SevenNet-0+D3(BJ) (machine-learned potential) predicts that monoclinic GaAlO3 in #8 has a ΔEf of -2.53 eV per atom.
TASK gives a S substitutional on N (S_N) (site 5 of 6) in trigonal GaAl2N3 in #156 (1 in 24) a theoretical maximum bandgap in the neighbourhood of the Fermi energy of 2.800 eV and a theoretical electronic gap between occupied and empty levels of 0.318 eV. Experimentally, GaAl2N3 (alloy, P63mc) has a band gap of 4.87 eV (film, optical transmittance and reflectance).
DFT-PBEsol gives a freestanding sheet of ordered W0.5Mo0.5Te2 an a of 3.422 Å, a b of 6.262 Å, a mean nearest-neighbour distance of 2.724 Å, an out-of-plane distance between the outermost atoms of 4.139 Å and a mean Te–neighbor distance (3 nearest neighbors) of 2.747 Å.
LAK predicts that a neutral Ni vacancy defect (Vac_Ni) in cubic NiN2O6 in #205 (36-atom cell, from the pure elements) (remark: doubtful: it includes the strain energy of another functional's geometry) has a formation energy of 6.03 eV.
DFT-PBE predicts that F substituting for O (site 2 of 6) in La3YO6 in P3m1 (16.7% F) (remark: doubtful) has a cell spin magnetic moment of 0.225 μ_B and a largest single-site spin moment (m_max) of 0.039 μ_B.
TPSS gives trigonal Ge7C in #156 a DOS near EF (about ±0.4 eV) of 0.128 states/eV per atom.
r2SCAN+rVV10 predicts that tetragonal Zr2Co2In in #127 has a DOS near EF (about ±0.2 eV) of 0.849 states/eV per atom.
DFT-PBE gives TiW2 in P-3m1 (remark: doubtful: it includes the strain energy of another functional's geometry) a ΔEf of -0.06 eV per atom.
DFT-PBEsol predicts that monoclinic B12GeC2 in #8 has a theoretical maximum bandgap in the neighbourhood of the Fermi energy of 2.202 eV and a theoretical electronic gap between occupied and empty levels of 2.202 eV.
PET-OMat-S (machine-learned potential) predicts that monoclinic Y2Sc2InN5 in #12 (remark: without LO-TO splitting) has an ω_max(Γ) of 575 cm^-1.
DFT-PBEsol predicts that monoclinic Fe5Ni2 (100) in #12 (12.2 Å film) has a total magnetic moment per atom of 1.96 μB/atom.
DFT-PBE gives tetragonal TiNiCu (110) in #107 (6.6 Å film) a mean nearest-neighbour distance of 2.492 Å, a separation of the film's two opposite outermost atomic planes of 4.468 Å and a minimum nearest-neighbour distance of 2.408 Å.
PBE+D3(BJ) predicts that a freestanding sheet of monoclinic TiSnS2Se2 in #6 (2 layers) has a mean nearest-neighbour distance of 2.507 Å, an out-of-plane distance between the outermost atoms of 8.952 Å and an average layer-to-layer distance of 5.930 Å.
HSE06@PBE gives thortveitite-type Cd2As2O7 in C2/m a theoretical band gap of 3.13 eV.
PBE+D3(BJ) predicts that a sheet of InGaSe2 in Cm (2 layers) has an energy of cleavage of 0.30 J/m2.
PBE+D3(BJ) gives a freestanding sheet of β-GaS (4 layers) an E_vac − E_CBM of 3.97 eV.
DFT-PBE predicts that orthorhombic WMoGe2Si2 (010) in #38 (7.0 Å film) (remark: doubtful) has a DOS near EF (about ±0.2 eV) of 0.689 states/eV per atom.
SevenNet-l3i5 (machine-learned potential) predicts that Fe3Co2Ni in P4/mmm has a ΔEf of -0.12 eV per atom.
DFT (LDA) predicts that orthorhombic ordered AlSe0.5S0.5 (100) in #31 (11.2 Å film) has an IP of 5.45 eV.
PBE+D3(BJ) predicts that a sheet of Ge2SiP3 in Cm (2 layers) has an energy of cleavage of 0.47 J/m2.
HSE06+D3(BJ) predicts that a Pb substitutional on Al (Pb_Al) (site 2 of 2) in monoclinic In3Al2NAs4 in #8 (1 in 6) (remark: doubtful) has a cell spin magnetic moment of 0.500 μ_B and a largest single-site spin moment (m_max) of 0.055 μ_B.
DFT-PBE gives the (100) surface of LiBeP in P4/nmm (5.4 Å film) an E_vac − E_CBM of 3.70 eV.
DFT-PBE predicts that hexagonal Cr2CO in #187 (remark: doubtful) has a theoretical band gap of 0.00 eV.
DFT-PBEsol gives cubic Ta3WC4 in #221 (remark: doubtful: the cell and its end members may not have kept one structure) a formation energy referenced to the Fm-3m phases of TaC and WC of 8.894 meV per atom.
MACE-MPA-0 (machine-learned potential) predicts that trigonal ScGaAlN3 in #156 has a G_Hill of 68.04 GPa, an E_VRH of 178.8 GPa, a stiffness matrix element C11 of 280.6 GPa, a stiffness matrix element C12 of 110.5 GPa, a stiffness matrix element C13 of 101.8 GPa and a stiffness matrix element C33 of 253.9 GPa.
MS2 predicts that the (11-20) surface of wurtzite GaP in P63mc (7.7 Å film) has an IP of 5.79 eV. Measurements on GaP (F-43m) find an ionisation energy of 6.01 eV.
DFT-PBE predicts that O3-NaTiO2 (11-20) in #166 (6.0 Å film) has a DOS near EF (about ±0.2 eV) of 0.500 states/eV per atom.
DFT-PBEsol predicts that orthorhombic TiSi (100) in #65 (10.8 Å film) has a γ_surf of 1.76 J/m2.
PET-OMAD-S (machine-learned potential) predicts that a neutral Na vacancy (14-fold site) in NaPt3B in P6/mmm (30-atom cell, from the pure elements) has a formation energy of 1.64 eV.
DFT-r2SCAN predicts that the (100) surface of PdNiGe2 in Pmn21 (3.5 Å film) has an electron work function of 4.98 eV.
DFT-PBE predicts that rhombohedral Mg2AsI (11-20) in #160 (6.7 Å film) has a mean nearest-neighbour distance of 2.601 Å, a separation of the film's two opposite outermost atomic planes of 4.952 Å and a minimum nearest-neighbour distance of 2.478 Å.
DFT-r2SCAN predicts that C54 TiSi2 in Fddd (under +2.4% of biaxial strain in the (001) plane) has a DOS near EF (about ±0.4 eV) of 0.333 states/eV per atom.